Simulation summary

thorium sesquisulfide (Pnma, orthorhombic); optB88-vdW; lattice constant a 10.904 Å; lattice constant b 3.938 Å; lattice constant c 10.937 Å [observed: a = 10.99, b = 3.96, c = 10.85 Å (diffraction, on the paper's own axes)]
scheelite-type PbWO4 (I41/a); optB88-vdW; formation energy -2.15 eV per atom [observed: formation enthalpy -1121 kJ/mol (298 K)]
antimony selenoiodide (Pnma, orthorhombic); r2SCAN+D4; highest phonon at Γ with LO-TO splitting 224 cm⁻¹
portlandite (calcium hydroxide); revPBE; elastic constant C33 5.3 GPa; elastic constant C44 4.2 GPa; elastic constant C66 29.5 GPa [observed: C33 35.4 GPa (single crystal, Brillouin scattering), C44 11.4 GPa (single crystal, Brillouin scattering), C66 35 GPa (single crystal, Brillouin scattering)]
gurimite (barium orthovanadate); revPBE; highest phonon at Γ with LO-TO splitting 891 cm⁻¹
thallium bismuth telluride (R-3m, rhombohedral); HSEsol; calculated least direct gap 0.57 eV
niobium iron antimonide (F-43m, cubic); AM05; calculated least direct gap 1.23 eV
wolframite-type magnesium tungstate (P2/c, monoclinic); PBE0; lattice constant a 4.691 Å; lattice constant b 5.685 Å; lattice constant c 4.918 Å; cell angle β 90.67 degrees [observed: a = 4.689, b = 5.675, c = 4.928 Å (wolframite, powder x-ray diffraction, on the paper's own axes)]